First-principles data

compound & symmetry & expt. & functional & result \\
\hline
cubic Sr2Ru2O7 & Fd-3m, cubic & - & r²SCAN & largest atomic moment 1.43 μB; magnetisation 0.01 T; size of the spin polarisation at Fermi level 61 %; lead of parallel spins over the best other order -93 meV per magnetic atom \\
FeVMoO7 & P-1 & ordered moment 4 μB (for Fe, at 4 K, by neutron diffraction) & r2SCAN+U & largest atomic moment 4.01 μB; magnetisation 0.00 T; lead of parallel spins over the best other order -5.1 meV per magnetic atom \\
La3SnSi & Cmmm & - & r2SCAN+rVV10 & largest atomic moment 0.12 μB; magnetisation 0.00 T; size of the spin polarisation at Fermi level 0.00 %; lead of parallel spins over the best other order -40 meV per magnetic atom \\
rhombohedral Ti8O13 & R-3, rhombohedral & - & r2SCAN+U & largest atomic moment 0.63 μB; magnetisation 0.00 T; lead of parallel spins over the best other order -7 meV per magnetic atom \\